Calculated properties

With GGA-PBEsol, we obtain for tin at the silicon position in Pd4Si (Fdd2, no. 43) (1 in every 6 substituted) (remark: doubtful) a substitution energy of 0.59 eV.
Calculations on ZrTa2SiC4(11-20) surface (P3m1, no. 156) (8.4 Å thick film) with r²SCAN yield an electron work function of 3.52 eV.
With MGGAC, we obtain for CuAlSTe (Ama2, no. 40) a calculated band-gap energy of 0.46 eV.
With r²SCAN, we obtain for molybdenum at the tantalum position in wolframite-type scandium tantalate (1 in every 4 substituted) a cell length a of 4.815 Å, a unit-cell parameter b of 5.677 Å, a unit cell dimension c of 5.086 Å, an avg. dopant–NN distance (6 neighbors) of 1.986 Å and a per-atom volume change ΔV/V0 of -0.548 %.
With WC, we obtain for the (100) surface of Cs4TeHI (I4mm) (8.5 Å film) an ionization energy of 2.02 eV.
With r²SCAN, we obtain for a neutral silicon vacancy in TiWSi (Pnma, no. 62) (periodic cell with 24 atoms) a density of states within about 0.4 eV of the Fermi energy of 0.502 states/eV per atom.
With AM05, we obtain for Ta12RhAuSb2 (Pmm2, no. 25) a density of states within about 0.4 eV of the Fermi energy of 0.834 states/eV per atom.
With GGA-PBEsol, we obtain for a neutral Al vacancy (6-fold site) in Ir2Al3 (P-3m1) (45-atom cell) a density of states within about 0.4 eV of the Fermi energy of 0.481 states/eV per atom.
Calculations on a (100)-oriented slab of NbNi8 (~11 Å thick ({110} of the parent cubic lattice), outermost Ni replaced by Co) with HSE yield a density of states within about 0.2 eV of the Fermi energy of 0.274 states/eV per atom, a spin polarization ratio near the Fermi energy of -0.70 % and a maximum local spin moment of 2.297 Bohr magnetons.
With optB88-vdW, we obtain for Re substituting for Mo in NbMo2Pt (P42/mmc) (1 in 16) a density of states within about 0.4 eV of the Fermi energy of 1.085 states/eV per atom.
Calculations on a neutral sulfur vacancy (next to 2 Cd and 2 Zn) in ordered Cd0.25Zn0.75S0.25Te0.75 (Pm, no. 6) (relative to the pure elements, supercell of 32 atoms) with HSE (remark: doubtful: it includes the strain energy of another functional's geometry) yield a defect formation enthalpy ΔHf of 3.36 eV.
Calculations on CuGe2As3(100) surface (Imm2, no. 44) (7.9 Å thick film) with r²SCAN+SOC yield a surface energy γ of 0.69 J m⁻².
With r²SCAN, we obtain for a (100)-oriented slab of ordered Hf0.8Ti0.2C (~7 Å thick ({310} of the parent cubic lattice), outermost C replaced by B) an electron work function of 3.96 eV.
With HSE, we obtain for the (100) surface of Sc2Se (Pnma) (10.8 Å film) a calculated band-gap energy of 0.00 eV.
Calculations on Pt2Al3 (P-3m1) with BEEF-vdW yield a density of states within about 0.4 eV of the Fermi energy of 0.203 states/eV per atom.
Calculations on ordered In0.8Ga0.2As0.8Sb0.2(010) surface (Cm, no. 8) (4.3 Å thick film) with DFT-LDA yield a calculated lowest direct band-gap energy E_dir of 1.655 eV.
With r²SCAN+SOC, we obtain for BaIn3Bi2 (C2/m, no. 12) an atomic volume of 33.1 A^3/atom.
When bulk KTaN2 (Pbca) is measured, the band gap is 2.5 eV (powder, diffuse reflectance). Calculations on KTaN2(110) surface (I-42d, no. 122) (6.1 Å thick film) with HSE yield a calculated band-gap energy of 1.66 eV.
With HSE, we obtain for a (11-20)-oriented slab of TiRhGe (film thickness ~9 Å, plane indexed on the ordered lattice) a density of states within about 0.2 eV of the Fermi energy of 0.523 states/eV per atom.
With GGA-PBEsol, we obtain for a neutral gallium vacancy (site 1 of 2) in MgPt12Ga3 (P4/mmm, no. 123) (periodic cell with 32 atoms) a density of states within about 0.4 eV of the Fermi energy of 0.701 states/eV per atom.
Calculations on Ta substituting for Nb in K3ZrNb2O9 (P-3m1) (1 in 6) with r²SCAN yield a density of states within about 0.4 eV of the Fermi energy of 0.390 states/eV per atom.
Calculations on Ba2MnB2O6(010) surface (C2/m, no. 12) (8.0 Å thick film) with GGA-PBEsol (remark: not the ground state) yield a surface energy γ of 0.86 J m⁻².
With DFT-LDA, we obtain for ScIrGa(100) surface (Pnma, no. 62) (9.5 Å thick film) an electron work function of 3.04 eV.
Calculations on Ta5W6Mo(001) surface (Immm, no. 71) (6.8 Å thick film) with HSEsol (remark: doubtful: it includes the strain energy of another functional's geometry) yield a surface energy γ of 3.62 J m⁻².
Calculations on ordered Ba2InTe1.5Se2.5 (P1, no. 1) with AM05 (remark: doubtful: it includes the strain energy of another functional's geometry) yield a formation enthalpy of -1.25 eV/atom.
Calculations on In2Ga2NSb3 (C2) with GGA-PBEsol yield a density of states within about 0.4 eV of the Fermi energy of 0.173 states/eV per atom.
With GGA-PBEsol, we obtain for a (001)-oriented slab of MgZr (~10 Å thick ({100} of the parent cubic lattice), outermost Mg replaced by Cd) an electron work function of 3.78 eV.
With GGA-PBEsol, we obtain for Ru2Ni (Cmcm, no. 63) a Debye temperature from elastic constants of 479.7 K.
With GGA-PBEsol, we obtain for ScAuIn (P-6m2, no. 187) a K0 of 99 GPa.
With TPSS, we obtain for a nanosheet of CdAt2 an ionization energy of 5.85 eV.
With GGA-PBEsol, we obtain for Tl2SeCl2Br4 (I4/m) (remark: without LO-TO splitting) a highest-frequency Γ mode without LO–TO splitting of 264 cm⁻¹.
With GGA-PBEsol, we obtain for zinc at the phosphorus position in a sheet of AgP2VS6 (1 in every 4 substituted) (remark: not the ground state) a substitution energy of 0.90 eV.